r²SCAN run on InSbNi2O6 (R3) (remark: without LO-TO splitting) finished: highest phonon wavenumber at q = 0 (without LO–TO splitting) = 680 1/cm; vs experiment: highest zone-centre phonon = 702 cm⁻¹ (single crystal, 300 K, polarized Raman scattering)